Computed values

SnSSe (P2₁/m, #11), sheet, 1 monolayer by PBE+D3(BJ) => theoretical band gap 0.9 eV [experiment: SnSSe (alloy, P-3m1): band gap 1.59 eV (nanostructure, diffuse reflectance)]
Zn₃CdGe₂Si₂O₁₂ (P1, #1) by mBJ => mean electron mass 0.36 electron masses
ottemannite tin sesquisulfide by PBEsol => lattice constant a 8.774 Å, lattice constant b 3.779 Å, lattice constant c 13.80 Å [experiment: a = 8.878, b = 3.751, c = 14.02 Å (diffraction, on the paper's own axes)]
CaY₂Te₃Se (Pm, #6) by PBEsol => energy of formation -1.6 eV per atom
Ga₃AlP₂As₂ (R3m, #160), (112̄0) surface plane, 9.8 Å slab by r2SCAN => ionization potential 5.5 eV
lanthanum yttrium oxide (LaYO₃) (P3m1, #156), (112̄0) surface plane, 3.8 Å slab by PBE => ionization potential 4.4 eV
Zr10AlGaSn6 (P-31m), Hf substituting for Zr (site 2 of 3), 5% Hf by r²SCAN+rVV10 => density of states within about 0.4 eV of the Fermi level 0.585 states/eV per atom
CsSnI₂Cl (P4/mmm, #123) by optB88-vdW => transverse speed of sound in a polycrystal 1.470 km/s, elastic Debye temperature 137.8 K
Sn₃Ge₃Se₂STe₃ (Cm, #8) by LDA => energy of formation -0.3 eV per atom
HfZrSSe₃ (C2/m, #12) by r2SCAN (remark: doubtful: it includes the strain energy of another functional's geometry) => energy of formation -1.6 eV per atom
WMo2 (P-3m1), Cr substituting for W, 25% Cr by LDA (VWN) => density of states within about 0.4 eV of the Fermi level 0.695 states/eV per atom
InSn₄ (Ccce, #68) by LDA => energy of formation 0.1 eV per atom
α-cadmium indium selenide, Ag substituting for Cd, 1 in every 4 substituted by rSCAN (remark: doubtful: it includes the strain energy of another functional's geometry) => substitution energy 2.0 eV
nickel monosilicide (NiSi) (Pmmn, #59), (1 0 0) surface plane, 17.7 Å slab by optB86b-vdW => work function 5.0 eV [experiment: NiSi (Pnma): work function 4.84 eV (approximate value)]
TiRuO4 (Cmmm), (010) surface, 10.0 Å film by PBE => density of states within about 0.2 eV of the Fermi level 0.468 states/eV per atom, spin polarisation near the Fermi level -21.46 %, largest spin moment on one atom 0.870 μB
tetradymite-type Sb₂SeTe₂, sheet, 1 monolayer by PBE+D3(BJ) => cleavage energy 0.5 J/m²
W₂MoGe₆ (C222, #21) by PET-MAD-S 1.6 (machine-learned potential) => volume 15 Å³ per atom
BiSbTe₃ (R3m, #160), sheet, 1 monolayer by HSE06@PBE (remark: doubtful) => ionization potential 5.3 eV
SiGe₃O₈ (P4̄m2, #115) by HSE06@PBE => theoretical band gap 5.4 eV
RuIrCo (Imm2, #44), (1 0 0) surface plane, 5.4 Å slab by PBE => theoretical band gap 0.0 eV
Mn₃Co₃S₂O₄ (C2/m, #12) by PBEsol => mean distance from S to its 6 nearest neighbours 2.252 Å, mean distance from O to its 6 nearest neighbours 2.162 Å
V₄Fe₄BiSb₃ (P4̄3m, #215) by PBEsol => shear modulus (Hill average) 54.66 GPa, Young's modulus (Hill average) 148.4 GPa, highest zone-centre vibration of the computed cell 329.4 cm⁻¹, energy of mixing from VFeSb and VFeBi in the F-43m structure 3.571 meV/atom, Poisson's ratio (Hill average) 0.357, longitudinal speed of sound in a polycrystal 5.308 km/s
In₄GaAs₅ (Cm, #8), neutral vacancy on the In sublattice (site 3 of 4), 30-atom cell, chemical potentials of the pure elements by WC (remark: doubtful: it includes the strain energy of another functional's geometry) => defect formation energy 3.4 eV
Ta₂NbN₃ (P6̄2m, #189) by PBEsol => volume 11 Å³ per atom
W₂MoSi₆ (C222, #21) by PBE => lowest optical phonon at the zone centre (negative if imaginary) 152.7 cm⁻¹
BeNi3Al2, (010) film, about 12 Å thick ({110} on the underlying cubic axes), with Si for the outermost Al by PBE => work function 5.0 eV
PdSeS (P2₁/c, #14), neutral vacancy on the S sublattice, 24 atoms per supercell by PBEsol => mean outward shift of the defect site's first shell of neighbours -0.005 Å, largest shift of a host atom 0.534 Å
BiTaNbGe₂Sb (Imm2, #44) by PBEsol => volume 19 Å³ per atom
MgHfP₂ (R3̄m, #166), Se substituting for P, 1 in every 14 substituted by PBE (remark: doubtful: it includes the strain energy of another functional's geometry) => substitution energy -0.7 eV
Mg₂Be₄PN₃ (Cm, #8) by PET-OMAD-S (machine-learned potential) => transverse speed of sound in a polycrystal 5.475 km/s, elastic Debye temperature 852.8 K
high-temperature clinoenstatite (magnesium metasilicate), (0 0 1) surface plane, 7.4 Å slab by HSE06@PBE => ionization potential 7.2 eV
PbSn₄Se₅ (I4/mmm, #139), (1 1 0) surface plane, 12.0 Å slab by PBEsol => ionization potential 4.1 eV